DFT results

PBE gives tetragonal LiBiGe2O6 in P4/mmm (P = 3 GPa) a unit-cell edge length a of 3.752 Å, a c-axis lattice parameter of 7.633 Å, a crystal density of 7.063 g/cc, a mean NN distance of 2.024 Å, a minimum first-shell coordination distance d_min of Ge of 1.809 Å and a distance from Ge to its farthest first-shell neighbor of 2.007 Å.

r2SCAN predicts that In2GaAlN4 in Pm (+2% uniaxial strain along [010]) has a unit-cell edge length a of 5.461 Å, a lattice constant b of 3.403 Å, a c-axis lattice parameter of 5.739 Å, a crystal density of 5.954 g/cc, a mean NN distance of 1.968 Å and a minimum first-shell coordination distance d_min of Al of 1.862 Å.

optB88-vdW predicts that tetragonal Bi2Pd in I4/mmm has an electronic density of states near the Fermi level (within about 0.2 eV) of 0.421 states/eV per atom and a Fermi-surface average of v_F of 8.425 10⁵ m/s.

PET-MAD-S 1.6 (machine-learned potential) gives tetragonal HfSi5N8 in I-4 a formation energy per atom of -1.2 eV atom⁻¹.

LDA gives rhombohedral GeSi4C5 in R3m a calculated electronic band gap of 1.2 eV.

PET-MAD-S 1.6 (machine-learned potential) predicts that AlIn3NSb3 in R3m (+1.2% biaxial strain in the (0001) plane) has an E_strain of 2.556 meV per atom and an average in-plane normal stress (+ tensile, − compressive) of 1.227 GPa.

HSE06@PBE predicts that CsGeI3 in P21/m (on the lattice of RbGeI3) has a calculated lowest direct band-gap energy E_dir of 3.261 eV. As measured, unstrained CsGeI3 (R3m) has a band gap of 1.63 eV.

PW91 gives monoclinic Co2Pt2PdNi in C2/m (remark: doubtful: it includes the strain energy of another functional's geometry) a formation energy per atom of 0.0 eV atom⁻¹.

r2SCAN predicts that rhombohedral Cd3Ni3B4O12 in R3 has a net spin moment of 0.1 Bohr magnetons per atom.

PBE+D3(BJ) gives HfSeS in P-3m1 (-4.5% biaxial strain in the (0001) plane, other dimensions held) an average in-plane normal stress (+ tensile, − compressive) of -7.962 GPa.

PET-MAD-S 1.6 (machine-learned potential) predicts that monoclinic In2GaAl3N6 in Cm has a cell volume per atom of 12 Å³/atom.

PBE predicts that rhombohedral SrZrO3 in R3m (with the lattice vectors of SrTiO3) has a calculated electronic band gap of 3.8 eV.

PBEsol gives tetragonal CaPbNb2O6 in P4/mmm an electronic density of states near the Fermi level (within about 0.2 eV) of 0.330 states/eV per atom.

revPBE+D3(BJ) gives orthorhombic Li2AgP in Cmcm (remark: doubtful: the gap is so narrow that the bands may be crossed or inverted) a calculated lowest direct band-gap energy E_dir of 0.213 eV.

HSE06 predicts that W2S3Te in P3m1 (-2.4% uniaxial strain along [1-100]) has a calculated electronic band gap of 1.0 eV.

PBE predicts that monoclinic Ga7AlP3As5 in Cm has a unit-cell edge length a of 26.21 Å, a lattice constant b of 4.001 Å, a c-axis lattice parameter of 6.920 Å, a crystal density of 4.513 g/cc, a mean NN distance of 2.423 Å and a conventional-cell β of 95.00 deg.

PBE0@PBE predicts that rhombohedral Sn2BiTaO6 in R-3 has a calculated electronic band gap of 3.5 eV.

PBE+D3(BJ) gives trigonal Se in P3_121 ([11-20], [1-100] shear strain component = +3%) an E_strain of 0.913 meV per atom and a shearing stress (τ) of 0.391 GPa.

HSE06@PBE predicts that trigonal SrAl2HfO6 in P-3m1 has a calculated lowest direct band-gap energy E_dir of 4.597 eV.

PBEsol gives fluorite CdF2 (P = 4 GPa) a calculated lowest direct band-gap energy E_dir of 3.425 eV. When CdF2 (Fm-3m) at ambient pressure is measured, the smallest direct gap is 8.4 eV.

LDA gives monoclinic RuPtNi2Si4 in Pm ([100] axis strained uniaxially by -1.5%) a calculated electronic band gap of 0.0 eV.

TPSS predicts that Cr3Si-type Nb3Os ([001] axis strained uniaxially by +2%) has an electronic density of states near the Fermi level (within about 0.2 eV) of 0.677 states/eV per atom.

TPSS predicts that D019 Ti3Ga in P6_3/mmc has a cell volume per atom of 16 Å³/atom. Measurements on it find a volume of 16.54 Å³/atom (diffraction).

PBE gives beta-TaNO in P21/c (+1.5% uniaxial strain along [100]) a m_e* of 0.94 m0.